Calculated properties

DFT (r2SCAN) gives Ti$_{2}$RhAl (space group I4/mmm, No. 139) a maximum local magnetic moment of 0.58 μB, a saturation magnetisation μ_0M_s of 0.00 T and an absolute spin polarisation at the Fermi level of 0.00 %.

r2SCAN+rVV10 predicts that Sr$_{3}$Ca$_{2}$Bi$_{3}$ (space group P6$_{3}$/mcm, No. 193) (remark: the magnetic order is undecided) has a maximum local magnetic moment of 0.06 μB, a saturation magnetisation μ_0M_s of 0.04 T and an absolute spin polarisation at the Fermi level of 27 %.

DFT (r2SCAN) predicts that Ca47VSn16O16 (space group I4/mmm) (remark: the magnetic order is undecided) has a maximum local magnetic moment of 2.36 μB, a saturation magnetisation μ_0M_s of 0.00 T and an E(lowest non-FM order) − E(FM) of -1 meV per magnetic atom.

DFT (r2SCAN) predicts that V15CoC8 (space group Cm) (remark: the magnetic order is undecided) has a maximum local magnetic moment of 0.96 μB, a saturation magnetisation μ_0M_s of 0.06 T, an absolute spin polarisation at the Fermi level of 6 % and an E(lowest non-FM order) − E(FM) of 4 meV per magnetic atom.

r2SCAN+U gives BaNi$_{4}$O$_{8}$ (space group P$\bar{1}$, No. 2) a maximum local magnetic moment of 0.94 μB, a saturation magnetisation μ_0M_s of 0.00 T and an E(lowest non-FM order) − E(FM) of -1 meV per magnetic atom.

DFT (r2SCAN) gives Mg2ScCr3S8 (space group R-3m) a maximum local magnetic moment of 2.79 μB, a saturation magnetisation μ_0M_s of 0.00 T and an E(lowest non-FM order) − E(FM) of -2 meV per magnetic atom.

r2SCAN+U predicts that SrV$_{8}$O$_{18}$ (space group P2/c, No. 13) (remark: the magnetic order is undecided) has a maximum local magnetic moment of 0.69 μB, a saturation magnetisation μ_0M_s of 0.00 T and an E(lowest non-FM order) − E(FM) of -5 meV per magnetic atom.

DFT (r2SCAN) predicts that MnTh4O4Se5 (space group I4/mmm) has a maximum local magnetic moment of 4.33 μB, a saturation magnetisation μ_0M_s of 0.00 T and an E(lowest non-FM order) − E(FM) of -19 meV per magnetic atom.

DFT (r2SCAN) predicts that Sc5Ge2Sb2 (space group Cmce) (remark: the magnetic order is undecided) has a maximum local magnetic moment of 0.10 μB, a saturation magnetisation μ_0M_s of 0.04 T, an absolute spin polarisation at the Fermi level of 30 % and an E(lowest non-FM order) − E(FM) of 0.0 meV per magnetic atom.

DFT (r2SCAN) predicts that Ca3Mg2Ni13 (space group R-3m) has a maximum local magnetic moment of 0.55 μB, a saturation magnetisation μ_0M_s of 0.22 T, an absolute spin polarisation at the Fermi level of 40 % and an E(lowest non-FM order) − E(FM) of 12 meV per magnetic atom.

DFT (r2SCAN) predicts that Fe$_{8}$Al (space group R$\bar{3}$, No. 148) has a maximum local magnetic moment of 2.76 μB, a saturation magnetisation μ_0M_s of 2.21 T, an absolute spin polarisation at the Fermi level of 33 % and an E(lowest non-FM order) − E(FM) of 250 meV per magnetic atom.

DFT (r2SCAN) gives InCr$_{4}$S$_{8}$ (space group F$\bar{4}$3m, No. 216) a maximum local magnetic moment of 2.68 μB, a saturation magnetisation μ_0M_s of 0.50 T, an absolute spin polarisation at the Fermi level of 100 % and an E(lowest non-FM order) − E(FM) of 18 meV per magnetic atom.

DFT (r2SCAN) gives Mn3SnC (space group Pm-3m) a maximum local magnetic moment of 3.04 μB, a saturation magnetisation μ_0M_s of 0.00 T, an absolute spin polarisation at the Fermi level of 0.00 % and an E(lowest non-FM order) − E(FM) of -86 meV per magnetic atom. When it is measured, the ordered moment is 2.4 μB (cubic antiperovskite, powder, for Mn, neutron diffraction) and the saturation moment per atom is 0.234 μB (cubic antiperovskite, powder, 5 K, SQUID magnetization).

r2SCAN+rVV10 gives BiMg$_{2}$FeO$_{6}$ (space group R3, No. 146) a maximum local magnetic moment of 3.86 μB, a saturation magnetisation μ_0M_s of 0.00 T and an E(lowest non-FM order) − E(FM) of -2 meV per magnetic atom.

r2SCAN+U+rVV10 gives dicesium manganese tetrachloride (space group I4/mmm, No. 139) a maximum local magnetic moment of 4.47 μB, a saturation magnetisation μ_0M_s of 0.00 T and an E(lowest non-FM order) − E(FM) of -27 meV per magnetic atom. In the lab, it shows an ordered moment of 4.9 μB (α (low-temperature, K2NiF4 type), for Mn, 4.2 K, neutron diffraction).

r2SCAN+rVV10 gives YbPd$_{3}$B (space group Pm$\bar{3}$m, No. 221) a maximum local magnetic moment of 0.37 μB, a saturation magnetisation μ_0M_s of 0.00 T, an absolute spin polarisation at the Fermi level of 0.00 % and an E(lowest non-FM order) − E(FM) of -20 meV per magnetic atom.

DFT (r2SCAN) predicts that La$_{9}$Ni$_{5}$O$_{19}$ (space group Imma, No. 74) has a maximum local magnetic moment of 1.49 μB, a saturation magnetisation μ_0M_s of 0.00 T, an absolute spin polarisation at the Fermi level of 0.00 % and an E(lowest non-FM order) − E(FM) of -70 meV per magnetic atom.

r2SCAN+rVV10 predicts that MnSb3C8N8H20F24 (space group P1) has a maximum local magnetic moment of 1.71 μB, a saturation magnetisation μ_0M_s of 0.00 T and an E(lowest non-FM order) − E(FM) of -6 meV per magnetic atom.

DFT (r2SCAN) gives vuorelainenite (MnV$_{2}$O$_{4}$) (remark: the magnetic order is undecided) a maximum local magnetic moment of 3.89 μB and a saturation magnetisation μ_0M_s of 0.46 T. Measurements on MnV2O4 (Fd-3m) find an ordered moment of 4.2 μB (for Mn, roughly, at 5 K, by neutron diffraction, on a powder) and a saturation moment per atom of 0.3 μB (spinel, 4.2 K).

DFT (r2SCAN) predicts that Lu$_{17}$Al$_{6}$TaO$_{36}$ (space group P1, No. 1) (remark: the magnetic order is undecided) has a maximum local magnetic moment of 0.74 μB, a saturation magnetisation μ_0M_s of 0.03 T and an E(lowest non-FM order) − E(FM) of -0.4 meV per magnetic atom.

r2SCAN0 predicts that Sr7MnZr8(BO3)16 (space group R-3) (remark: the magnetic order is undecided) has a maximum local magnetic moment of 4.52 μB and a saturation magnetisation μ_0M_s of 0.06 T.

DFT (r2SCAN) gives D023 MnPd$_{3}$ a maximum local magnetic moment of 4.20 μB, a saturation magnetisation μ_0M_s of 0.00 T, an absolute spin polarisation at the Fermi level of 0.00 % and an E(lowest non-FM order) − E(FM) of -35 meV per magnetic atom. In the lab, it shows an ordered moment of 4.1 μB (tetragonal, for Mn, 77 K).

r2SCAN+rVV10 gives La$_{2}$CrN$_{3}$ (space group Immm, No. 71) a maximum local magnetic moment of 2.09 μB, a saturation magnetisation μ_0M_s of 0.00 T, an absolute spin polarisation at the Fermi level of 0.00 % and an E(lowest non-FM order) − E(FM) of -176 meV per magnetic atom.

r2SCAN+U gives BaCo$_{3}$(P$_{2}$O$_{7}$)$_{2}$ (space group P2$_{1}$/c, No. 14) a maximum local magnetic moment of 2.64 μB, a saturation magnetisation μ_0M_s of 0.00 T and an E(lowest non-FM order) − E(FM) of -2 meV per magnetic atom.